DFT results

According to r2SCAN, SrPdSi (P2₁3) has a lowest plasma frequency of any direction of 2.58 eV, a highest plasma frequency of any direction of 2.58 eV, a root-mean-square Fermi velocity of 5.50 10⁵ m/s, a resistivity times mean free path of 41.1 10⁻¹⁶ Ω m², a resistivity times mean free path, along the best axis of 41.1 10⁻¹⁶ Ω m² and a resistivity times mean free path, along the worst axis of 41.1 10⁻¹⁶ Ω m². At the r2SCAN level, Ca₃InAs₃ (Pnma) shows a volume of 25.9 Å³/atom. At the HSE06 level, Mg₃GeSe₄ (R3m) shows a calculated least direct gap of 0.36 eV. At the HSE06 level, Cs₂TlVO₄ (Imm2) shows a calculated least direct gap of 4.83 eV. According to r2SCAN, Ti₅N₃S₂ (R-3m) has a volume of 11.5 Å³/atom. At the HSE06 level, Ac₂NbO₄N (Pnma) shows a calculated least direct gap of 3.75 eV. According to HSE06, BP (R3m) has a calculated least direct gap of 3.86 eV. As measured, BP (F-43m) has a smallest direct gap of 4.25 eV (film, photo- and electroreflectance). At the HSE06 level, AgBiHgBr6 (R3) shows a calculated least direct gap of 3.21 eV. According to r2SCAN, SnWO₄ (P2₁/c) (gap: G0W0, wavelength: 589, thickness: 500) has a calculated Kane energy of the transition across the least direct gap of 0.21 eV. According to r2SCAN, Ca₂P₂O₇ (C2/m) has a bulk modulus of 99 GPa, a shear modulus of 47 GPa and a Young's modulus of 121 GPa. According to r2SCAN, averaged at 300 K, AgHg2SbI2 (I-42d) has a mean hole mass of 1.07 mₑ. At the an independent-particle absorption spectrum (r2SCAN, shifted to HSE06's gap) level, CdTc₂O₆S₂ (P-3m1) shows a birefringence at 589 nm of 0.781, a refractive index at 589 nm of 2.44 and a calculated height of the onset of absorption above the band gap of 0.12 eV. According to r2SCAN+rVV10, Ba₂AcAu₃Si₃ (P3m1) has a lowest optical vibration at Γ of 38 cm⁻¹ and a highest vibration at Γ, without the longitudinal shift of 272 cm⁻¹. According to r2SCAN, CaPdCu₂Zn₂ (Amm2) has a phonon-limited resistivity at 300 K along the best direction in r2SCAN of 6.83 μΩ cm, a ratio of the highest to the lowest resistivity by direction in r2SCAN of 2.15, a phonon-limited resistivity at 77 K by Ziman's formula in r2SCAN of 1.89 μΩ cm, a rise of the phonon-limited resistivity with temperature at 300 K in r2SCAN of 0.352 % per K, a Drude lifetime of the electrons at 300 K of 12.9 fs and a plasma energy in r2SCAN of 6.04 eV. According to r2SCAN, Tc₂O₇ (Pbca) has a net magnetic moment of 0.00 μB/atom. At the G₀W₀@r2SCAN (with r2SCAN's spin-orbit coupling added) level, ZnCrO₄ (Cmcm) shows a calculated least direct gap by G0W0 with spin-orbit coupling of 3.81 eV and a calculated excess of the least direct gap over the band gap by G0W0 with spin-orbit coupling of 0.00 eV. According to r2SCAN, tetragonal Ni₃P has a states at Fermi level of 0.535 per eV per atom. At the r2SCAN+rVV10 level, Li₄Ge₄Te₃Se₃ (Cm) shows a lowest optical vibration at Γ of -24 cm⁻¹ and a highest vibration at Γ, with the longitudinal shift of 390 cm⁻¹. At the r2SCAN, for the best-conducting or the mean polarisation level, YBi2Te (Cmcm) shows an energy of the lowest plasmon for the best-conducting or the mean polarisation of 15.30 eV. At the r2SCAN level, CsYS₂ (R-3m) shows an electronic permittivity of 4.56, a lowest optical vibration of 62 cm⁻¹ and a top vibration frequency of 310 cm⁻¹. According to r2SCAN+rVV10, orthorhombic Tl₃PbBr₅ has a highest vibration at Γ, without the longitudinal shift of 136 cm⁻¹, a strongest Raman line between 120 and 400 cm⁻¹ of 133 cm⁻¹, a scattering efficiency of the strongest Raman line between 120 and 400 cm⁻¹ of 315.7 10⁻⁹ per cm and steradian, a scattering efficiency of all the Raman lines between 120 and 400 cm⁻¹, longitudinal ones aside of 347.3 10⁻⁹ per cm and steradian and a share of the strongest Raman line between 120 and 400 cm⁻¹ in the spectrum's area of 22 %. According to r2SCAN, LiAuS2 (C2/m) has a net magnetic moment of 0.00 μB/atom. According to r2SCAN+rVV10, Li₂CaSiO₄ (I-42m) has a calculated least direct gap of 6.73 eV. According to r2SCAN+rVV10, NaAs4O6Br (C2/m) has an energy above competing phases of 20 meV/atom.